Calculated properties

DFT (r2SCAN) gives Cd6 F1 N1 Si2 (Fm-3m, no. 225) an energy of formation of 0.26 eV/atom.
MACE-MPA-0 (machine-learned potential) gives B4 Cr1 W3 (Imm2, no. 44) an energy of formation of -0.42 eV/atom.
DFT (PBEsol) predicts that Pb1 Rh1 Sc1 (Pnma, no. 62) has an energy of formation of -0.53 eV/atom.
PET-OMat-S (machine-learned potential) gives Ag1 Co1 Ti6 (I4/mmm, no. 139) an energy of formation of -0.03 eV/atom.
rev-vdW-DF2 predicts that S2 Te4 V3 (P3m1, no. 156) has an energy of formation of -0.47 eV/atom.
AM05 gives Fe3 Ru1 Ta4 (P4/mmm, no. 123) (remark: doubtful: it includes the strain energy of another functional's geometry) an energy of formation of -0.19 eV/atom.
BEEF-vdW predicts that Al6 Ni5 (Immm, no. 71) has an energy of formation of -0.62 eV/atom.
DFT (LDA) predicts that K2 Mg1 Se4 Si1 (I-42m, no. 121) has an energy of formation of -0.88 eV/atom.
PET-OMAD-S (machine-learned potential) gives As3 In4 P1 S4 (Cm, no. 8) an energy of formation of -0.34 eV/atom.
SCAN predicts that Ca1 Cd1 Si2 Zn1 (I-4m2, no. 119) (remark: doubtful: it includes the strain energy of another functional's geometry) has an energy of formation of -0.19 eV/atom.
SevenNet-0 (machine-learned potential) predicts that PtMoSe3Te (Pm) (remark: doubtful: it includes the strain energy of another functional's geometry) has an energy of formation of -0.37 eV/atom.
DFT (PBEsol) predicts that Si2 Sn1 (I4/mmm, no. 139) has an energy of formation of 0.29 eV/atom.
hybrid DFT (HSE06) predicts that CsGdCdSe3 (Cmcm) (remark: doubtful: it includes the strain energy of another functional's geometry) has an energy of formation of -1.53 eV/atom.
SevenNet-0 (machine-learned potential) gives Co1 Mn1 Ni1 V1 (Pmmm, no. 47) (remark: doubtful: it relaxed to a cell whose proportions differ from the given one's by over 8%) an energy of formation of -0.12 eV/atom.
As measured, BaSi2 (Pnma) has a formation enthalpy of -140 kJ/mol (powder, Knudsen effusion vapour pressures). optB88-vdW gives SrSi2-type BaSi2 (remark: doubtful: it includes the strain energy of another functional's geometry) an energy of formation of -0.47 eV/atom.
PET-OMat-S (machine-learned potential) predicts that Fe2 Mn1 Ni5 (Cmmm, no. 65) has an energy of formation of -0.05 eV/atom.
AM05 predicts that Cd5 Se7 Zn2 (R3m, no. 160) (remark: doubtful: it includes the strain energy of another functional's geometry) has an energy of formation of -0.56 eV/atom.
hybrid DFT (HSE06) gives Ag1 Al4 Ni1 Pt2 (Pmmm, no. 47) an energy of formation of -0.72 eV/atom.
DFT (r2SCAN) gives Cu1 I2 (C2/m, no. 12) (remark: doubtful: it includes the strain energy of another functional's geometry) an energy of formation of -0.31 eV/atom.
SevenNet-l3i5 (machine-learned potential) predicts that Ba1 F6 Re1 (R-3, no. 148) has an energy of formation of -2.79 eV/atom.
DFT (LDA) gives B1 C1 Ta1 W2 (Pmc21, no. 26) (remark: doubtful: it includes the strain energy of another functional's geometry) an energy of formation of -0.04 eV/atom.
PET-MAD-S 1.6 (machine-learned potential) predicts that Cs1 F3 Mg1 (Pm-3m, no. 221) (started as I4/mcm) has an energy of formation of -3.48 eV/atom.
PET-MAD-S 1.6 (machine-learned potential) gives Al1 In1 K2 Sb2 (Cm, no. 8) an energy of formation of -0.47 eV/atom.
PET-OMat-S (machine-learned potential) gives LaCoGa6 (P4/mmm) an energy of formation of -0.41 eV/atom.
hybrid DFT (HSE06) gives Pb4 S1 Se1 Te2 (Imm2, no. 44) an energy of formation of -0.48 eV/atom.
hybrid DFT (HSE06) predicts that CsRbPdSi2 (P3m1) has an energy of formation of -0.06 eV/atom.
vdW-DF-cx gives ordered LaP0.8Sb0.2 (C2/m, no. 12) (remark: doubtful: it includes the strain energy of another functional's geometry) an energy of formation of -1.51 eV/atom.
hybrid DFT (HSE06) predicts that Bi2 Cu3 K1 Rb2 (R-3m, no. 166) (remark: doubtful: it includes the strain energy of another functional's geometry) has an energy of formation of -0.20 eV/atom.
hybrid DFT (HSE06) predicts that Al2PAs (R3m) has an energy of formation of -0.68 eV/atom.
DFT (PBEsol) gives N8 Na4 Nb3 Ta1 (P-4, no. 81) an energy of formation of -0.89 eV/atom.
DFT (r2SCAN) predicts that Co2FePtNi2 (P4mm) has an energy of formation of -0.06 eV/atom.
DFT (PBEsol) gives Mg3 Si2 Y2 (C2/m, no. 12) an energy of formation of -0.49 eV/atom.